Calculated properties

[Boltzmann equation in PET-MAD, on a structure that the potential relaxed and DFT didn't] HgAl2SnAs4 (mercury aluminum tin arsenide) (I-4), temperature: 300, grain: 50: mean lattice thermal conductivity at 300 K by the Boltzmann equation in a learned potential = 5.63 W/(m K), lattice thermal conductivity in its best direction at 300 K by the Boltzmann equation in a learned potential = 6.01 W/(m K), lattice thermal conductivity in its worst direction at 300 K by the Boltzmann equation in a learned potential = 4.85 W/(m K), ratio of the best direction's lattice thermal conductivity to the worst's at 300 K by the Boltzmann equation in a learned potential = 1.24, mean lattice thermal conductivity with one isotope of each element at 300 K by the Boltzmann equation in a learned potential = 5.72 W/(m K), mean width of the phonons, as a share of their frequency, at 300 K by the Boltzmann equation in a learned potential = 0.87 %
[PBEsol, with independent particles] Hf-Ir-Al compound Hf2IrAl3 (P63/mmc), gap: HSE06: thickness for an optical density of 3 at 193 nm = 45 nm, film's refractive index n at 193 nm = 1.99, film's extinction coefficient k at 193 nm = 2.33
[r²SCAN, from the optical spectrum] Cu32GaGe3Li16Si12 (Im-3m): plasma energy of the free electrons = 5.92 eV
[r²SCAN] half-Heusler CoSbZr: mean linear thermal expansion at 300 K in the full quasi-harmonic approximation by r2SCAN = 8.0 10⁻⁶/K, share of the positive part of the expansion at 300 K that modes with a negative Grüneisen parameter cancel, by r2SCAN = 0.00 %; vs measured: linear thermal expansion coefficient = 8.8 10⁻⁶/K (polycrystal, 96% dense, 300 to 1073 K, push-rod dilatometer)
[r²SCAN] KNa4Ca4(AsO4)4F (I4/m): density = 3.57 g/cm³, energy above competing phases = 16 meV/atom, cohesive energy = 4.70 eV/atom
[the bands' velocities (r²SCAN, with PBEsol's spin-orbit correction)] CaPt2AuO6 (calcium platinum gold oxide) (Cmmm): plasma energy in r2SCAN, with any correction for spin-orbit coupling = 2.18 eV
[r²SCAN+rVV10] aluminium monotelluride (AlTe) (R3m): shear modulus = 16 GPa, Young's modulus = 40 GPa
[optB86b-vdW] HfW2O8 (P-3m1): formation energy = -2.60 eV per atom
[Eliashberg theory (on r²SCAN's linear response, with PBEsol's spin-orbit correction)] Y-Re-Ru compound Y2Re3Ru (P63/mmc), spin-orbit: if heavy: superconducting temperature by isotropic Eliashberg theory = 4.6 K, superconducting temperature by anisotropic Eliashberg theory in r2SCAN, with any correction for spin-orbit coupling = 4.9 K, electron-phonon coupling λ = 0.73, logarithmic mean energy of the phonons that couple in r2SCAN, with any correction for spin-orbit coupling = 13.8 meV, Sommerfeld coefficient γ in r2SCAN, with any correction for spin-orbit coupling = 19.55 mJ/(mol K²), London penetration depth without defects in r2SCAN, with any correction for spin-orbit coupling = 73 nm
[optB86b-vdW] Ba13O12 (barium oxide) (Immm): formation energy = -2.62 eV per atom
[r²SCAN+U] V2O5 (Cc): bulk modulus = 33 GPa; vs measured: V2O5 (Pmmn): bulk modulus = 50 GPa
[r²SCAN+rVV10] Zn3TeSe2 (Cc): magnetic moment = 0.00 μB per atom
[a thermal average over PBEsol's bands (fitted to HSE06's, with spin-orbit coupling)] Ge4Te5Zn (P3m1), carriers: electrons: electrons' conductivity mass on HSE06's bands = 0.232 mₑ
[r²SCAN+D4] niobium(IV) telluride (NbTe2) (P63/mmc): volume = 28.1 Å³ per atom; vs measured: NbTe2 (C2/m): volume = 26.20 Å³/atom (diffraction)
[r²SCAN] indium mononitride (InN) (Pbam): magnetic moment = 0.00 μB per atom
[r²SCAN+rVV10] Al30CdSb32Si (P-42m): volume = 29.3 Å³ per atom
[r²SCAN] PtCuSi (platinum copper silicide) (Pnma): formation energy = -0.39 eV per atom
[r²SCAN] Li2In3Ge3 (lithium indium germanide) (R-3m): volume = 22.9 Å³ per atom
[r²SCAN] B8 baria, (11-24) face: ionization energy = 3.14 eV; vs measured: BaO (Fm-3m): ionisation energy = 5 eV (photoemission threshold)
[Boltzmann equation in the hybrid HSE06] tri-alpha-PbO2-type zinc tantalate: share of the lattice thermal conductivity that is tunnelling between modes at 300 K by the Boltzmann equation in HSE06 = 20.05 %, ratio of the best direction's lattice thermal conductivity to the worst's at 300 K by the Boltzmann equation in HSE06 = 1.65, lattice thermal conductivity in its worst direction at 300 K by the Boltzmann equation in HSE06 = 2.36 W/(m K), mean width of the phonons, as a share of their frequency, at 300 K by the Boltzmann equation in HSE06 = 2.94 %, mean lattice thermal conductivity in HSE06 at 300 K = 3.1 W/(m K)
[r²SCAN] KNaLiAs (potassium sodium lithium arsenide) (R3m): shear modulus = 13 GPa, Young's modulus = 29 GPa
[r²SCAN] TiTaNb2 (Fm-3m): volume = 17.8 Å³ per atom
[Boltzmann equation in PET-MAD, on a structure that the potential relaxed and DFT didn't] lutetium orthoarsenate (LuAsO4) (I41/amd), temperature: 300: mean lattice thermal conductivity at 300 K by the Boltzmann equation in a learned potential = 9.58 W/(m K), lattice thermal conductivity in its best direction at 300 K by the Boltzmann equation in a learned potential = 12.22 W/(m K), lattice thermal conductivity in its worst direction at 300 K by the Boltzmann equation in a learned potential = 8.26 W/(m K), ratio of the best direction's lattice thermal conductivity to the worst's at 300 K by the Boltzmann equation in a learned potential = 1.48, mean lattice thermal conductivity with one isotope of each element at 300 K by the Boltzmann equation in a learned potential = 9.59 W/(m K), mean width of the phonons, as a share of their frequency, at 300 K by the Boltzmann equation in a learned potential = 1.41 %
[r²SCAN+U] vanadium(IV) oxide (VO2) (I4/m): magnetic moment = 0.00 μB per atom